DFT results

r2SCAN gives CSi5 in I-4m2 (+1% axial strain in the [001] direction) a density of states within about 0.2 eV of the Fermi level of 0.034 states/eV per atom. PBE0@PBE predicts that BrKO3 in R3m (ε = +2.4% along [1-100], all other strain components zero) has a calculated smallest direct gap of 6.348 eV. As measured, InP (cubic, F-43m) has a bulk modulus of 71 GPa. PBE gives wurtzite InP in P6_3mc a bulk modulus of 60 GPa. When unstrained GeO2 (P42/mnm) is measured, the electronic permittivity is 4.4 (along c). When unstrained GeO2 (crystalline, 6-coordinated Ge, P42/mnm) is measured, the refractive index is 2.016 (at 589 nm, mean over crystal directions if anisotropic). PBE gives argutite (GeO2) (-2% equibiaxial strain in (001)) a lowest optical phonon at the zone centre (negative if imaginary) of 147.6 cm⁻¹, a mean electronic relative permittivity of 4.475 and a long-wavelength refractive index (mean over directions) of 2.115. In the lab, unstrained BN (phase not stated) shows a static permittivity of 4.2 (ceramic, 298 K). LDA gives w-BN in P63mc (-3% uniaxial strain along [0001]) a static permittivity of 7. In the lab, O2Zr (P21/c) shows a volume of 11.72 Å³/atom (diffraction). PET-OMat-S (machine-learned potential) gives O2Zr in C2/m a volume of 15 Å³/atom. HSE06@PBE predicts that HfMg2O6Zr in P4/mmm has a calculated band gap of 2.1 eV. In the lab, AsIn (sphalerite, F-43m) shows a density of 5.66 g/cm³. PBEsol gives AsIn in Immm a density of 6.978 g/cm³, a mean distance to the nearest neighbour of 2.824 Å, a lattice constant a of 3.983 Å, a lattice constant b of 4.015 Å, a lattice constant c of 5.648 Å and a mean distance from the As site to its 8 nearest neighbours of 3.115 Å. PBE+D3(BJ) gives CdS2Zn in Pm (+0.75% equibiaxial strain in (001)) a calculated smallest direct gap of 1.383 eV. PET-MAD-S 1.6 (machine-learned potential) predicts that KNbCl6 in P21 (remark: doubtful: it includes the strain energy of another functional's geometry) has an energy of formation of -1.7 eV/atom. PBEsol predicts that CCrMoSi in R3m has a lowest optical phonon at the zone centre (negative if imaginary) of 127.7 cm⁻¹. In the lab, C (Fd-3m) shows a band gap of 5.4 eV (diamond, 0 K). HSEsol gives C in Fd-3m a calculated band gap of 5.3 eV. PBE predicts that AlGa3O6 in R3 (+4.5% equibiaxial strain in (0001)) has a hole mass (harmonic mean over directions) of 1.565 m_e, an energy relative to the unstrained cell of 50.96 meV/atom and a mean in-plane stress, positive in tension of 17.79 GPa. rev-vdW-DF2 gives HfNi2Sn2Zr in R3m (+4.5% biaxial strain in (11-20), no Poisson relaxation) a calculated smallest direct gap of 0.649 eV. PBE gives Cd2HgMgSe4 in Pmm2 (+1.5% axial strain in the [010] direction) a mean electron mass of 0.06 m_e. PET-MAD-S 1.6 (machine-learned potential) gives HfN2Ti in Pmmn (-1% equibiaxial strain in (001)) a volume of 11 Å³/atom. PET-OMat-S (machine-learned potential) predicts that Co2SSe in P-6m2 has a lowest optical phonon at the zone centre (negative if imaginary) of 82.47 cm⁻¹. PBE0 predicts that AlGaInP3 in Imm2 has a calculated band gap of 2.9 eV. TPSS predicts that HfSi2Ti in R-3m (remark: doubtful: it includes the strain energy of another functional's geometry) has an energy of formation of -0.5 eV/atom. PBE gives GaO3Sc in R32 a shear modulus (Hill average) of 77.54 GPa, a Young's modulus (Hill average) of 204.0 GPa, an elastic constant C11 of 315.5 GPa, an elastic constant C12 of 148.0 GPa and an elastic constant C13 of 116.5 GPa. PBEsol gives CuAu-ordered InGaSb2 in P-4m2 a density of 5.631 g/cm³, a mean distance to the nearest neighbour of 2.707 Å, a lattice constant a of 4.464 Å, a lattice constant c of 6.335 Å and a mean distance from the Sb site to its 4 nearest neighbours of 2.738 Å. MACE-MPA-0 (machine-learned potential) gives AlN2Nb in R-3m a shear modulus (Hill average) of 152.6 GPa, a Young's modulus (Hill average) of 383.9 GPa, an elastic constant C11 of 461.3 GPa, an elastic constant C12 of 194.4 GPa, an elastic constant C13 of 125.7 GPa and an elastic constant C33 of 565.4 GPa. PET-MAD-S 1.6 (machine-learned potential) gives La2NP in R-3m a volume of 22 Å³/atom. optB88-vdW predicts that 1T-HfSe2 in P-3m1 (-0.8% equibiaxial strain in (0001)) has a lowest optical phonon at the zone centre (negative if imaginary) of 92.61 cm⁻¹.